DFT results

r²SCAN+rVV10 predicts that CdSbP (P3m1) has a formation energy per atom of 0.10 eV atom⁻¹. PBEsol predicts that YCuS2 (P2/m) has a formation energy per atom of -1.45 eV atom⁻¹. BLYP predicts that CdAlInS4 (I-4) has a formation energy per atom of -0.84 eV atom⁻¹. PBEsol gives InGa2AsNSb (P1) (remark: doubtful: it relaxed to a cell whose proportions differ from the given one's by over 8%) a formation energy per atom of -0.09 eV atom⁻¹. r2SCAN predicts that PbSn3S4 (Cmmm) has a formation energy per atom of -0.48 eV atom⁻¹. PBEsol gives Ba3La (Fm-3m) a formation energy per atom of 0.16 eV atom⁻¹. PBEsol gives CrNi3Zn2 (P4/mmm) a formation energy per atom of -0.16 eV atom⁻¹. SevenNet-0 (machine-learned potential) predicts that KLuO2 (P63/mmc) has a formation energy per atom of -2.87 eV atom⁻¹. LDA predicts that NaCdP (P-6m2) has a formation energy per atom of -0.23 eV atom⁻¹. HSE06 gives LaNiSi2 (R3m) a formation energy per atom of -0.72 eV atom⁻¹. TM predicts that Ge3Si2C3 (Fmm2) (remark: doubtful: the cell isn't fully relaxed) has a formation energy per atom of 0.25 eV atom⁻¹. r²SCAN+D3(BJ)-ATM predicts that Ag2LiRhH6 (Fm-3m) has a formation energy per atom of -0.04 eV atom⁻¹. MACE-MPA-0 (machine-learned potential) predicts that TiTaW2Si2 (Fmm2) has a formation energy per atom of -0.50 eV atom⁻¹. rVV10 predicts that Ge2Bi2O5 (P-3m1) has a formation energy per atom of -0.99 eV atom⁻¹. PET-OMAD-S (machine-learned potential) predicts that WSi5C6 (P3m1) has a formation energy per atom of -0.08 eV atom⁻¹. HSE06 predicts that YNiAs (P-6m2) has a formation energy per atom of -1.24 eV atom⁻¹. PET-OMat-S (machine-learned potential) predicts that LaNiAs (P63/mmc) has a formation energy per atom of -1.08 eV atom⁻¹. r²SCAN+SOC gives Ta3MoSi2 (Fmm2) a formation energy per atom of -0.54 eV atom⁻¹. Experimentally, RbN3 (I4/mcm) has a formation enthalpy of -0.2929 kJ/mol, or -0.0007589 eV/atom (thermochemical measurement). PET-OMat-S (machine-learned potential) predicts that rubidium azide (P4/mmm) has a formation energy per atom of -0.22 eV atom⁻¹. SCAN gives Ta2WCO2 (Amm2) (remark: doubtful: it includes the strain energy of another functional's geometry) a formation energy per atom of -0.95 eV atom⁻¹. rVV10 gives ZrRuCl6 (P31m) a formation energy per atom of -1.47 eV atom⁻¹. SCAN gives A15 vanadium-gallium (Pm-3n) a formation energy per atom of -0.26 eV atom⁻¹. HSE06 predicts that TiTaSi (P4/nmm) has a formation energy per atom of -0.58 eV atom⁻¹. MACE-MPA-0 (machine-learned potential) gives VW2S4 (C2/m) a formation energy per atom of -0.64 eV atom⁻¹. MACE-MPA-0 (machine-learned potential) predicts that LaScS3 (Cmcm) has a formation energy per atom of -2.09 eV atom⁻¹. r2SCAN gives LuBiO3 (R3c) a formation energy per atom of -2.53 eV atom⁻¹. LDA predicts that CdSn2Br6 (C2/m) (remark: doubtful: it includes the strain energy of another functional's geometry) has a formation energy per atom of -1.04 eV atom⁻¹. r2SCAN gives BaMgAu2 (R-3m) a formation energy per atom of -0.71 eV atom⁻¹. HSE06 predicts that ScAuZnAl (F-43m) has a formation energy per atom of -0.57 eV atom⁻¹. MACE-MPA-0+D3(BJ) (machine-learned potential) gives MgCd3S2Se2 (Fmm2) a formation energy per atom of -0.81 eV atom⁻¹. PET-MAD-S 1.6 (machine-learned potential) gives spinel Sc2MgSe4 (Fd-3m) a formation energy per atom of -1.84 eV atom⁻¹. HSE06 gives Sc2GaAlN4 (P3m1) a formation energy per atom of -1.35 eV atom⁻¹.